DFT results

| crystal | space group | case | method | remark | calculated bandgap energy [eV] | expt. |
|---|---|---|---|---|---|---|
| cubic LaOF | F-43m, no. 216 | - | hybrid DFT (HSE06) | - | 4.6 | - |
| RuP3 | C2/c | - | hybrid DFT (HSE06) | - | 1.4 | - |
| cesium lithium ruthenium iodide (Cs2LiRuI6) | P-3m1, no. 164 | - | r2SCAN+rVV10 | - | 0.3 | - |
| potassium sodium carbide (KNaC2) | Pnma, no. 62 | - | DD-r2SCANH | - | 7.5 | - |
| barium manganese arsenide (Ba2Mn3As4) | Imm2, no. 44 | - | hybrid DFT (HSE06) | - | 0.3 | - |
| rubidium titanium fluoride (RbTiF4) | P4/mmm, no. 123 | - | hybrid DFT (HSE06) | - | 3.3 | - |
| Sr2MgGe2O7 | P-421m | - | PBE0 | - | 6.2 | - |
| Al3SbSe4 | P21/m, no. 11 | - | DD-r2SCANH with spin-orbit coupling | - | 2.1 | - |
| suanite (Mg2B2O5) | - | - | PBE0 | - | 8.0 | - |
| cesium yttrium selenide (CsYSe2) | P63/mmc, no. 194 | - | r2SCAN+rVV10 | - | 2.2 | - |
| Al2TeS2 | Cmc21, no. 36 | - | HSEsol | - | 3.1 | - |
| lithium lead bromide (LiPbBr3) | Pnma, no. 62 | - | r2SCAN+rVV10 | - | 3.5 | - |
| NaCu2SbS4 | I-42m, no. 121 | - | hybrid DFT (HSE06) | - | 1.6 | - |
| scandium copper antimonide (Sc3Cu3Sb4) | I-43d, no. 220 | - | hybrid DFT (HSE06) | - | 0.6 | - |
| sodium copper telluride (Na3CuTe2) | Ibam, no. 72 | - | hybrid DFT (HSE06) | - | 2.0 | - |
| BaBeAsH | P4/nmm, no. 129 | - | hybrid DFT (HSE06) | - | 1.5 | - |
| LuBiO2I2 | P4mm | - | r2SCAN+rVV10 | - | 2.3 | - |
| LiBaSF | P4/nmm, no. 129 | - | DD-r2SCANH with spin-orbit coupling | - | 5.8 | - |
| Sr3Rh2O5Cl2 | I4/mmm | - | DFT (r2SCAN) | - | 0.0 | - |
| Hf-Os-Al compound Hf2OsAl | Fm-3m, no. 225 | - | DFT (r2SCAN) | - | 0.0 | - |
| sodium molybdenum fluoride (NaMoF6) | Fm-3m, no. 225 | - | hybrid DFT (HSE06) | - | 2.2 | - |
| ScSeBr | Pmmn, no. 59 | - | HSEsol | - | 2.4 | - |
| CsYI3 | P63/mmc | - | hybrid DFT (HSE06) | - | 0.3 | - |
| Rb2MoO4 | C2/m | - | DFT (r2SCAN) | - | 4.9 | - |
| BaZnBiAs | I4/mmm | no spin | DFT (r2SCAN) | - | 0.0 | - |
| UO2(OH) | Cm, no. 8 | - | hybrid DFT (HSE06) | - | 3.1 | - |
| Nowotny–Juza LiZnN | - | - | hybrid DFT (HSE06) | - | 1.9 | band gap 1.98 eV (photoacoustic spectroscopy) |
| silver tantalum sulfide (AgTaS3) | Cmcm, no. 63 | - | r2SCANh | - | 0.5 | - |
| dittmarite-type KMgPO4·H2O | - | - | hybrid DFT (HSE06) | - | 7.0 | - |
| Sr3CrSbO3 | P63/m, no. 176 | - | r2SCAN+rVV10 | - | 1.9 | - |
| calcium indium sulfide (CaIn2S4) | Imma, no. 74 | - | r2SCAN+rVV10 | - | 0.9 | CaIn2S4 (Fd-3m): optical gap 2.03 eV (powder, direct, hydrothermal microspheres, UV-Vis DRS Tauc plot) |
| dysprosium palladium silicide (DyPd2Si) | Pnma, no. 62 | - | DFT (PBE) | 4f levels left out | 0.0 | - |